Computed values

HISS+SOC run on GaAl₂Sb₃ in Cc finished: theoretical smallest direct gap = 1.595 eV
HSE06 run on Al₂SiTe in I4̄2d finished: theoretical smallest direct gap = 1.591 eV, hole mass (harmonic mean over directions) = 0.261 m_e
HSEsol run on Na₃Ca₂TaO₆(001) surface in Fddd, 4.9 Å thin film finished: theoretical smallest direct gap = 3.379 eV
HSE06 run on Na₄GaI₅(010) surface in C2/m, 9.1 Å thin film finished: theoretical smallest direct gap = 3.787 eV
HSE06 run on SrBiO₂Br in P2₁/m finished: theoretical smallest direct gap = 4.993 eV
HSE06 run on In₂SnTeO₈(010) surface in Cmmm, 7.0 Å thin film finished: theoretical smallest direct gap = 3.086 eV
PBEsol run on Ca₂CdAsBi in Cmc2₁ finished: theoretical smallest direct gap = 0.278 eV
HISS+SOC run on BiSb₃S₃Te₃ in Pm, 2D sheet, number of layers: 1 finished: theoretical smallest direct gap = 1.245 eV
HSE12 run on Sr2Zn2GeSn in P-6m2, (11-20) surface, 4.5 Å film finished: theoretical smallest direct gap = 0.877 eV
GW (G₀W₀@PBE) run on Gd2S3-type Y₂O₃(001) surface in Pnma, 12.8 Å thin film finished: theoretical smallest direct gap = 4.062 eV; vs lab value: bulk Y2O3 (Ia-3): band gap 5.5 eV
PBEsol run on HgZn₂Te₃(010) surface in Imm2, 13.2 Å thin film finished: theoretical smallest direct gap = 0.991 eV
HSE06 run on BaPdO₃(101̄0) surface in P6₃mc, 9.8 Å thin film finished: theoretical smallest direct gap = 3.631 eV
HISS run on Ge2Si5 in C2/m finished: theoretical smallest direct gap = 1.481 eV
HISS run on LaSeCl in Pnma, (100) surface, 11.3 Å film finished: theoretical smallest direct gap = 2.584 eV
evGW0@r2SCAN run on AsSeCl in P2₁/m finished: theoretical smallest direct gap = 1.755 eV
optB88-vdW run on HfPt₂S₆ in R3̄, 2D sheet, 2-layer slab finished: theoretical smallest direct gap = 1.523 eV
N12-SX run on CsAlH₂ in Cmcm finished: theoretical smallest direct gap = 1.487 eV
HISS run on Cs₂BaSn₂S₄(010) surface in C2/m, 8.3 Å thin film finished: theoretical smallest direct gap = 2.280 eV
HSE06 run on Sr₂Sc₂O₅ in C2/m finished: theoretical smallest direct gap = 5.256 eV
N12 run on PbCdBr₂I₂ in C2/m, 2D sheet, number of layers: 1 finished: theoretical smallest direct gap = 2.900 eV
AM05 run on rock-salt SrS(001) surface, 17.9 Å thin film finished: theoretical smallest direct gap = 2.520 eV; vs lab value: bulk SrS (NaCl structure, Fm-3m): smallest direct gap 4.83 eV (2 K, at X)
r2SCAN+D3(BJ)-ATM run on MgCdZn2Te4 in R3m, (11-20) surface, 4.4 Å film finished: theoretical smallest direct gap = 2.835 eV
HISS+SOC run on Cd₄S₃Te in R3m finished: theoretical smallest direct gap = 0.661 eV
HSE06 run on Ba₃Si₂As₄(001) surface in C2/c, 6.5 Å thin film finished: theoretical smallest direct gap = 1.367 eV
HSE06 run on Al₂BP₂As in I4̄m2 finished: theoretical smallest direct gap = 1.632 eV, hole mass (harmonic mean over directions) = 0.300 m_e
r2SCAN run on Sb₆S₄Te₅ in C2/m finished: theoretical smallest direct gap = 0.550 eV
HSE12 run on Sc₂InAlN₄(110) surface in P4/mmm, 11.1 Å thin film finished: theoretical smallest direct gap = 1.845 eV
HSE06 run on Zn₂SiF₈(100) surface in C2/m, 8.7 Å thin film finished: theoretical smallest direct gap = 6.401 eV
r2SCAN run on CdSnO₃(010) surface in P2₁/m, 11.4 Å thin film finished: theoretical smallest direct gap = 1.286 eV; vs lab value: bulk CdSnO3 (Pnma): band gap 3.0 eV (powder)
HSE06 run on CaMg₂S₃(101̄0) surface in P3̄m1, 9.8 Å thin film finished: theoretical smallest direct gap = 1.685 eV
HSE06 run on CdHgSSe(112̄0) surface in P3m1, 8.5 Å thin film finished: theoretical smallest direct gap = 2.071 eV
r2SCAN run on Ga₂BAs₂Sb(100) surface in Imm2, 5.8 Å thin film finished: theoretical smallest direct gap = 0.650 eV